How well do first-principles methods describe Rb3Ti3O(PO4)3(P2O7) (Pca21)?

Band gap
- calculated, LAK: 3.07 eV
- calculated, PBE0, on the r2SCAN structure: 5.12 eV
- calculated, HSE: 4.39 eV
- calculated, rev-vdW-DF2: 2.68 eV
- calculated, LDA: 2.85 eV
- calculated, GGA-PBE: 2.61 eV
- calculated, GGA-PBEsol: 2.74 eV
- calculated, HSE06+D3: 4.50 eV
- calculated, HLE17, on the r2SCAN structure: 2.63 eV
- calculated, PBE0: 5.17 eV
- calculated, mBJ, on the r2SCAN structure: 3.26 eV
- calculated, PBEsol-1/2, on the r2SCAN structure: 4.02 eV
- calculated, r2SCAN0, on the r2SCAN structure: 5.40 eV
- calculated, r²SCAN: 3.06 eV
- experiment: 3.54 eV (orthorhombic, UV-Vis diffuse reflectance)